Calculations on Zn2SnSe4 in I-4, no. 82 with WC yield an atomic volume of 25 Å^3/atom.
With TASK, we obtain for Ba2Mg2As2O in P63/mmc, no. 194 an effective mass of electrons of 0.37 m₀.
Calculations on Mg3PBr3 in Pm-3m, no. 221 with PBEsol yield a bulk modulus B_0 of 50 GPa.
With r²SCAN, we obtain for BaB2PbO6 in R-3, no. 148 (+2% biaxial strain in the (10-10) plane) a strain-induced change in total energy of 4.768 meV per atom and an avg. in-plane stress (+ = tension) of 2.756 GPa.
With r²SCAN+D3(BJ), we obtain for Sc6Se3TeO2 in C2/m, no. 12 an atomic volume of 18 Å^3/atom.
Calculations on HgTe in F-43m, no. 216 (-0.5% uniaxial strain along [110]) with MS2 yield an atomic volume of 34 Å^3/atom. Measurements on unstrained HgTe (F-43m) find a volume of 33.50 Å³/atom (diffraction).
Calculations on Cs2TeO4 in I-42m with LDA (remark: doubtful) yield a hole effective mass (harmonic mean over directions) of 5.620 m₀.
Calculations on SrZn2GaSi in I4mm, no. 107 with WC yield a density of states N(E) averaged over approximately E_F ± 0.2 eV of 0.245 states/eV per atom.
With r²SCAN, we obtain for LuTaO4 in Cmc21, no. 36 a ΔH_f of -3.4 eV atom⁻¹.
Calculations on AgTlS in Pnma, no. 62 with PBEsol yield an atomic volume of 23 Å^3/atom.
Calculations on WMoPt4 in P4/mmm, no. 123 (+2.4% uniaxial strain along [001]) with OFR2 (remark: doubtful) yield a strain-induced change in total energy of 7.951 meV per atom.
With r²SCAN, we obtain for BaIn2O4 in I41/amd a static k value of 11.
With vdW-DF-cx, we obtain for rock-salt SrO in Fm-3m an atomic volume of 17 Å^3/atom. Measurements on SrO (Fm-3m) find a volume of 14.99 Å³/atom (diffraction).
Calculations on In3GaTe2SeS in Cm with r²SCAN+rVV10 yield a calculated lowest direct band-gap energy E_dir of 0.860 eV.
With r²SCAN+D3(BJ), we obtain for Sb2S2Se in R-3m, no. 166 an atomic volume of 25 Å^3/atom.
Calculations on BaMg2PAs in P3m1, no. 156 with rSCAN (remark: doubtful: it includes the strain energy of another functional's geometry) yield a ΔH_f of -1.1 eV atom⁻¹.
Calculations on Ti2CuB2 in Cmmm with HSE06 yield a ΔH_f of -0.7 eV atom⁻¹.
With r²SCAN, we obtain for LaTaGe in P4/nmm a c-axis resistivity–mean free path product of 36.93 10⁻¹⁶ Ω m².
With SevenNet-l3i5 (machine-learned potential), we obtain for AgNi3Al4 in Cmmm, no. 65 (remark: doubtful: it relaxed to a cell whose proportions differ from the given one's by over 8%) a Voigt–Reuss–Hill shear modulus of 40.43 GPa, a Young's modulus (Voigt–Reuss–Hill average) of 111.6 GPa, a Poisson's ratio from the Hill-averaged bulk and shear moduli of 0.380, a v_L (polycrystal) of 5.812 km/s, a polycrystalline transverse sound velocity of 2.557 km/s and a Debye temperature Θ_D from the average sound velocity of 364.1 K.
Calculations on Sr2AsCl in R-3m, no. 166 (+3% biaxial strain in the (0001) plane) with PBEsol yield a wavenumber of the lowest-lying optical phonon at the Brillouin zone centre (negative if imaginary) of 78.74 1/cm, a direction-averaged optical dielectric constant of 5.923 and a mean long-wavelength refractive index of 2.434.
With PBEsol, we obtain for Ca2La4Pd5Pt in I4/mmm, no. 139 a density of states N(E) averaged over approximately E_F ± 0.4 eV of 0.606 states/eV per atom, a Voigt–Reuss–Hill shear modulus of 22.31 GPa, a Young's modulus (Voigt–Reuss–Hill average) of 60.37 GPa, a maximum phonon frequency at Γ (simulation cell) of 195.2 1/cm, a ΔE_mix vs. P4/mmm CaLa2Pd3 and P4/mmm CaLa2Pt3 of -6.197 meV per atom and a Poisson's ratio from the Hill-averaged bulk and shear moduli of 0.353.
With r²SCAN, we obtain for Ni4BC in P4/mmm, no. 123 an atomic volume of 9 Å^3/atom.
Calculations on ZnIr2Sn2 in P-3m1, no. 164 with r²SCAN yield a crystal density of 12.62 g/cm3, an average nearest-neighbor distance of 2.682 angstrom, a unit-cell parameter a of 4.360 angstrom, a lattice parameter c of 5.492 angstrom and an average distance from the Zn site to its 6 nearest neighbors of 2.679 angstrom.
Calculations on Pt6InGe in P4/mmm with SevenNet-0 (machine-learned potential) yield a C44 of 44.97 GPa, a Poisson's ratio from the Hill-averaged bulk and shear moduli of 0.427, a v_L (polycrystal) of 3.886 km/s, a polycrystalline transverse sound velocity of 1.388 km/s and a Debye temperature Θ_D from the average sound velocity of 186.2 K.